DFT results

HfTa₂C₃ [P3̄m1] by DFT (PBE) → lattice constant a 3.205 Å, lattice constant c 7.847 Å
Mn₂ZnTe₃ [P3̄m1], neutral Mn on the Te site (next to 3 Mn and 3 Zn), periodic cell with 24 atoms by DFT (PBE) → density of states within about 0.4 eV of the Fermi level 0.567 states/eV per atom, spin polarisation near the Fermi level -11.41 %, net spin moment of the cell 33.9 μB, largest spin moment on one atom 3.977 μB
MoReSe₄ [Cm], isolated sheet, 2 monolayers by rev-vdW-DF2 → work function 4.47 eV
TaNbTiN₃ [P3], neutral Ta vacancy, 36 atoms per supercell, pure elements as reference by RPBE (remark: doubtful: it includes the strain energy of another functional's geometry) → formation energy 4.95 eV
As₂FeAlO₆ [R3m] by DFT (PBEsol) → largest spin moment on one atom 3.974 μB
InAs, (110) film, about 13 Å thick, with P for the outermost As by DFT (PBE) → mean distance to the nearest neighbour 2.622 Å, height between the outermost atoms 11.17 Å, distance from a replaced site to the nearest atom of the rest of the film 2.578 Å
B4 ZnO (101̄0) surface, 8.4 Å slab by HSE06@PBE → calculated smallest direct gap 2.692 eV; vs measured: bulk ZnO (P63mc): band gap 3.2 eV (300 K)
ordered SnS₀.₅Se₀.₅Te [P3m1], neutral Sn on the Te site (site 2 of 2), 24 atoms per supercell, pure elements as reference by DFT (LDA) → formation energy -0.01 eV
In3Ga2Sb5 [C2], (100) surface, 10.1 Å film by DFT (PBE) → calculated band gap 0.81 eV
CrAlB₃ [Cm], B-site Ge (site 2 of 3), 1 out of 18 by MACE-MPA-0 (machine-learned potential) → substitution energy 1.52 eV
B19 WIr (001) surface [Pmma], 9.7 Å slab by DFT (PBE) → surface energy 2.52 J/m2
Ni7PtGeSi3 [Pm] by DFT (LDA) → formation energy -0.57 eV/atom
K₃RbSeS₄ [R3m] by MACE-MPA-0 (machine-learned potential) → volume 33.0 Å³/atom
PtNiGeSi [P4mm] by DFT (PBE) → bulk modulus 148 GPa
ordered In₀.₅Ga₀.₂₅Al₀.₂₅N [P3m1] by DFT (PBE) → lattice constant a 3.366 Å, lattice constant c 11.06 Å, density 5.851 g/cm³, mean distance to the nearest neighbour 1.992 Å, shortest distance between two atoms 1.877 Å
YInN₂ [R3̄m], neutral N vacancy, periodic cell with 28 atoms by DFT (PBEsol) (remark: doubtful) → net spin moment of the cell 0.258 μB, largest spin moment on one atom 0.017 μB
PbI₂ [P6₃mc], isolated sheet, 4 monolayers by RPBE+D3 → calculated band gap 2.42 eV; vs measured: bulk PbI2 (4-layer polytype, P63mc): band gap 2.56 eV (4.2 K)
Rh2O3(II)-type In₂O₃ by PBE0@PBE → calculated band gap 3.16 eV; vs measured: In2O3 (Ia-3): optical gap 3.7 eV (roughly, the onset of strong absorption, above a weak onset, at an unstated temperature)
Hf₃W₃Mo₂N₈ [Pm] by PET-OMat-S (machine-learned potential) → formation energy -0.87 eV/atom
LiGaCl4 [C2/m], sheet, 2 layers by PET-OMAD-S+D3(BJ) (machine-learned potential) → cleavage energy 0.29 J/m2
ordered Cd₀.₅Zn₀.₅Te (112̄0) surface [P3m1], 4.5 Å slab by DFT (PBE) → surface energy 0.14 J/m2
Sc₅InN₆ (100) surface [C2/m], 4.8 Å slab by DFT (PBEsol) → mean distance to the nearest neighbour 2.195 Å, distance between the film's outermost nuclei 3.197 Å, shortest distance between two atoms 2.153 Å
CaF2-type CoSi₂ (111) surface, 12.4 Å slab by DFT (PBEsol) → density of states within about 0.2 eV of the Fermi level 0.532 states/eV per atom
InBAl₂Sb₄ [Pmm2] by SevenNet-0 (machine-learned potential) → volume 27.9 Å³/atom